First-principles data

At the r2SCAN+rVV10 level, C14H8Se2 (P2_1/c) (+1% isotropic strain within the (100) plane) shows an orientationally averaged effective hole mass (harmonic average) of 3.178 m0.
According to r2SCAN, Fr2PtF6 (Fm-3m) (remark: doubtful) has an orientationally averaged effective hole mass (harmonic average) of 5.790 m0.
According to PET-OMat-S (machine-learned potential), FeIr6Cu (P4/mmm) has an E_f of 0.1 eV atom⁻¹.
According to PBEsol, MnSnGe (I4mm) (↑↑↓↓) has a mean density of states in a window of roughly ±0.4 eV centred on E_F of 0.763 states/eV per atom, a maximum local spin moment of 2.382 μ_B and an E − E(FM start) of 87.21 meV per Mn atom.
According to PBEsol, MnP-type PdGe (Pnma) (-2.4% biaxial strain in the (001) plane) has an atomic volume of 16 Å^3/atom. Measurements on unstrained PdGe (Pnma) find a volume of 15.75 Å³/atom (diffraction).
At the PBEsol level, Ti2Mn2Ir2GaAl (P-4m2) shows an E_f of -0.6 eV atom⁻¹.
According to PBEsol, Cu2CdSiSe4 (I-42m) has a bulk modulus of 70 GPa.
At the HSE06 level, La4MoSbSe2 (P2/m) shows a theoretical E_gap of 0.0 eV.
At the optB86b-vdW level, LiCu3 (Pm-3m) shows an E_f of 0.0 eV atom⁻¹.
At the r2SCAN level, CaRhCoP2 (I-4m2) (under 4 GPa) shows a magnetization M of 0.2 Bohr magnetons per atom.
According to MACE-MPA-0 (machine-learned potential), Hg3Sn3S2Te4 (P4mm) has a lowest optical phonon frequency at Γ (imaginary shown as negative) of -112.5 1/cm.
At the PBEsol level, wolframite-type MnMoO4 (P2/c) (-2.25% biaxial strain in the (001) plane, other dimensions held) shows a magnetization M of 0.8 Bohr magnetons per atom.
At the TM level, L12 PtNi3 (Pm-3m) (+1% isotropic strain within the (111) plane) shows an atomic volume of 12 Å^3/atom.
At the r2SCAN level, Hf3Zn5 (Pmmm) shows a mean density of states in a window of roughly ±0.2 eV centred on E_F of 0.579 states/eV per atom.
According to PBEsol+D3, Li2PbF6 (R3) has a bulk modulus of 32 GPa.
At the HSE06 level, Cs2CeCl6 (cesium hexachlorocerate(IV)) (P-3m1) shows a bulk modulus of 12 GPa.
At the SevenNet-l3i5 (machine-learned potential) level, Rh2CoPb (I4/mmm) shows an elastic modulus C44 of 58.98 GPa, a ν_H of 0.380, a polycrystalline longitudinal elastic wave velocity v_l of 4.147 km/s, a transverse elastic wave velocity in the polycrystal of 1.828 km/s and a θ_D from the mean sound velocity of 245.3 K.
According to BEEF-vdW, NaCaLuH6 (P-6) (+1.6% biaxial strain in the (11-20) plane, other dimensions held) has an E_strained − E_unstrained of 1.830 meV/atom and an avg. in-plane stress (+ = tension) of 1.842 GPa.
At the MACE-MPA-0 (machine-learned potential) level, HfNbZr2Ti4As4 (Amm2) shows an E_f of -0.9 eV atom⁻¹.
At the r2SCAN level, ScIn2GaN4 (Cmmm) (remark: doubtful) shows an orientationally averaged effective hole mass (harmonic average) of 0.471 m0.
At the r2SCAN+D3(BJ) level, C9H7N3OS (P-1) (remark: doubtful) shows a conduction-band effective mass of 6.40 m0.
According to HSE06, Y4N2STe2 (C2/m) (uniaxially strained by +1.6% along [001]) has an atomic volume of 24 Å^3/atom.
According to rigid-ion Morse (force field), Ba2Sc2O5 (Pbam) (under 4 GPa) has an atomic volume of 15 Å^3/atom.
According to HISS, Ge13SiC2 (Cm) (-2% uniaxial strain along [001]) has an E_strained − E_unstrained of 3.975 meV/atom and a uniaxial stress (+ tensile, − compressive) of -3.482 GPa.